Computed values

In5Sn (space group C2/m), +0.75% biaxial strain in the (010) plane; PBE; calculated electronic band gap 0.00 eV
beta-NiZn (space group Pm-3m); PBE+SOC; calculated electronic band gap 0.00 eV
MgSiAs2 (magnesium silicon arsenide) (space group Pna21); HSE03; calculated electronic band gap 1.89 eV [experimental value: MgSiAs2 (I-42d): band gap 1.83 eV]
8H-silicon carbide, uniaxial [0001] strain of -4.5%, laterally clamped; r²SCAN+D3(BJ); calculated electronic band gap 1.77 eV [experimental value: unstrained SiC (8-layer polytype, P63mc): band gap 2.8 eV (optical)]
Ge2 Mg1 O5 Si1 (space group P3m1), at a pressure of 0.5 GPa; PBE; calculated electronic band gap 0.21 eV
Rb1 S2 Y1 (space group R-3m), biaxially strained by +2% in the (11-20) plane, cell otherwise fixed; GW (G0W0@PBE); calculated electronic band gap 3.89 eV [experimental value: Rb1 S2 Y1 (R-3m): band gap 4.04 eV (doped, band edge in photoluminescence excitation)]
Ba1 Hf1 O6 Sr1 Zr1 (space group F-43m); HSE06@PBE; calculated electronic band gap 5.30 eV
Al1 C4 Si1 Ti6 (space group P-6m2), (0001) in-plane biaxial strain of -1.5%; vdW-DF-C09; calculated electronic band gap 0.00 eV
C2 Zr3 (space group P63/mmc); PBEsol; calculated electronic band gap 0.00 eV
La2Cl3Br3 (space group Pm), +3.6% shear strain between [010] and [001]; rSCAN; calculated electronic band gap 3.89 eV
As1 In4 P1 Sb2 (space group P3m1), (0001) in-plane biaxial strain of -1.5%; HSE06; calculated electronic band gap 0.00 eV
FeSi-type cobalt monogermanide, at a pressure of 20 GPa; HSE03; calculated electronic band gap 0.00 eV [experimental value: CoGe (P213) at ambient pressure: band gap 0 eV (metallic, no gap)]